Computed values

compound; symmetry; case; expt.; method; remark; cell volume per atom [Å³/atom]
SbB7N8; Imm2, orthorhombic; -; -; PBE+D3(BJ); -; 10
ZrPtS4; P2/m, monoclinic; -3% isotropic strain within the (100) plane; -; PBE+D3(BJ); -; 19
hexagonal indium nitride; -; -; volume 15.39 Å³/atom (diffraction); DFT (LDA); -; 15
SnIn2SiO6; I4/m, tetragonal; -; -; MACE-MPA-0 (machine-learned potential); -; 12
cubic Cs3Sb; Fm-3m; +2.4% biaxial strain in the (110) plane; -; PBE+D3(BJ); -; 50
W2Ti2S3Se5; P3m1, trigonal; -; -; GFN1-xTB (tight binding); -; 18
2H-cadmium iodide; -; -; CdI2 (P3m1): volume 35.47 Å³/atom (diffraction); SevenNet-l3i5+D3(BJ) (machine-learned potential); -; 35
fcc gold; -; -; volume 16.88 Å³/atom (293 K, diffraction); DFT-PBE; -; 18
Nb2SeS; P-6m2; -; -; PET-MAD-S 1.6 (machine-learned potential); -; 17
HgCdTe2; P-4m2, tetragonal; -; -; DFT (LDA); -; 34
C14 Laves phase NbFe2; -; -; -; DFT-PBEsol; doubtful; 12
Co2NiCu2; Immm, orthorhombic; -; -; SevenNet-0 (machine-learned potential); -; 11
WMoSi4; C2/m; -1.5% biaxial strain in the (001) plane; -; DFT-PBEsol; -; 13
PZT 50/50 (Pb2ZrTiO6); Amm2, orthorhombic; -; -; DFT-PBE; -; 14
ScInAl2As4; I4/mmm, tetragonal; -; -; DFT-r2SCAN; -; 20
ZrS2; P42/nmc; -; -; GFN1-xTB (tight binding); -; 21